First-principles data

According to optB86b-vdW, TiNi₂In [#225] (-0.75% biaxial strain parallel to (001)) has an electronic density of states near the Fermi level (within about 0.2 eV) of 0.881 states/eV per atom and an average electron speed at the Fermi level of 2.794 10⁵ m/s.
At the PBE+U level, Ca₂TmMn₄O₈ [#38] shows a lattice parameter a of 3.645 angstrom, a b-axis lattice constant of 4.015 angstrom and a lattice parameter c of 28.27 angstrom.
According to WC, BeCd₂HgS₄ [#25] (remark: doubtful) has a reciprocal of the direction-averaged inverse hole effective mass of 0.345 m0.
According to GLLB-SC, ordered Hf₀.₂₅Ti₀.₇₅O₂ [#8] has a reciprocal of the direction-averaged inverse hole effective mass of 1.556 m0.
According to PBE, YCrB₄ [#55] has a magnetic moment of 0.0 Bohr magnetons per atom.
At the PBEsol level, distrontium iridium tetroxide (Sr₂IrO₄) [#139] shows a V/N of 14 Å³/atom. Measurements on Sr2IrO4 (I41/acd) find a volume of 13.89 Å³/atom (diffraction).
According to PBE, TaWSi4 [Cmmm] (-2.25% uniaxial strain along [001]) has an electronic density of states near the Fermi level (within about 0.2 eV) of 0.240 states/eV per atom.
At the PBEsol level, a two-dimensional (2D) nanosheet of ordered In₀.₅Ga₀.₅Se (biaxial in-plane strain ε = +4%) (remark: without LO-TO splitting) shows a maximum zone-center phonon frequency (no LO-TO splitting) of 255 cm⁻¹.